Calculated properties

Q: What does rVV10 give for WMo3O12 in Pm (+2% uniaxial strain along [100])?
A: The cell volume per atom is 13.0 Å³/atom.

As measured, unstrained Co (Fm-3m) has a volume of 11.17 Å³/atom (diffraction).
Task: estimate the MACE-MPA-0 (machine-learned potential) result for Co in Fm-3m (-0.75% uniaxial strain along [111]).
Answer: cell volume per atom 10.9 Å³/atom

Q: What does GGA-PBEsol give for SnSi2 in P6/mmm?
A: The cell volume per atom is 19.3 Å³/atom.

Experimentally, PrBi2O4Br (P4/mmm) has a volume of 17.89 Å³/atom (diffraction).
Task: estimate the MACE-MPA-0 (machine-learned potential) result for PrBi2O4Br in P4/mmm.
Answer: cell volume per atom 18.7 Å³/atom

Task: estimate the SevenNet-l3i5 (machine-learned potential) result for TiSnS4 in Imma (+0.5% uniaxial strain along [010]).
Answer: cell volume per atom 22.6 Å³/atom

Task: estimate the LDA+U result for CoBr2 in P-3m1 (no spin).
Answer: cell volume per atom 20.0 Å³/atom

Q: What does GGA-PBEsol give for OsGe in P2_13?
A: The cell volume per atom is 14.5 Å³/atom.

Q: What does PET-OMat-S (machine-learned potential) give for PbSi4Ge5 in Cm?
A: The cell volume per atom is 23.8 Å³/atom.

Q: What does SevenNet-l3i5 (machine-learned potential) give for Pt2GeSi in Pmn2_1 ((010) plane strained biaxially by +2%)?
A: The cell volume per atom is 16.4 Å³/atom.

Q: What does PBE+D3(BJ) give for TiSnTe4 in P2/m (at 4 gigapascals)?
A: The cell volume per atom is 26.4 Å³/atom.

Q: What does PBE+U give for CuMnO2F2 in P2_1/c?
A: The cell volume per atom is 10.7 Å³/atom.

Q: What does GGA-PBE give for Na8CrAs4 in Fd-3m?
A: The cell volume per atom is 25.1 Å³/atom.

Experiment gives Pt3Fe (Pm-3m) a volume of 14.42 Å³/atom (diffraction).
Q: What does GGA-PBE give for isoferroplatinum (Pt3Fe) (remark: not the ground state)?
A: The cell volume per atom is 15.0 Å³/atom.

Task: estimate the GGA-PBEsol result for ZrTi3Si4 in Pm (+3% biaxial strain in the (100) plane).
Answer: cell volume per atom 15.9 Å³/atom

Q: What does optB88-vdW give for SrCaRu2O6 in I-42m?
A: The cell volume per atom is 12.0 Å³/atom.

Task: estimate the PET-OMat-S (machine-learned potential) result for HfZrVN3 in P3m1.
Answer: cell volume per atom 11.0 Å³/atom

Task: estimate the GGA-PBEsol result for Ta2NbPS10 in Pmm2 (at 1.5 gigapascals) (remark: doubtful: the cells may differ in a second way, such as a distortion that only some of them made, so their differences needn't come from the stated change).
Answer: cell volume per atom 20.9 Å³/atom

Q: What does GGA-PBEsol give for ZrHf2C3 in P-3m1?
A: The cell volume per atom is 12.4 Å³/atom.

Experimentally, unstrained SiO2 (P42/mnm) has a volume of 7.75 Å³/atom (diffraction).
Q: What does LDA give for stishovite (SiO2) in P4_2/mnm (uniaxial strain ∥ [110]: -1.2%)?
A: The cell volume per atom is 7.6 Å³/atom.

As measured, unstrained HfGeO4 (I41/a) has a volume of 10.34 Å³/atom (diffraction).
Task: estimate the LAK result for HfGeO4 in Cmmm ((001) plane strained biaxially by -1%).
Answer: cell volume per atom 10.9 Å³/atom

Experiment gives TiO (Fm-3m) a volume of 9.89 Å³/atom (diffraction).
Task: estimate the GFN1-xTB (tight binding) result for TiO in P6_3/mmc.
Answer: cell volume per atom 10.0 Å³/atom

Task: estimate the GGA-PBEsol result for PtInSn in P4/mmm.
Answer: cell volume per atom 22.0 Å³/atom

Experiment gives MoN (P63mc) a volume of 10.01 Å³/atom (diffraction).
Task: estimate the optB88-vdW result for B1-MoN.
Answer: cell volume per atom 10.4 Å³/atom

Task: estimate the rev-vdW-DF2 result for Ge2SeTe in P21/m.
Answer: cell volume per atom 25.6 Å³/atom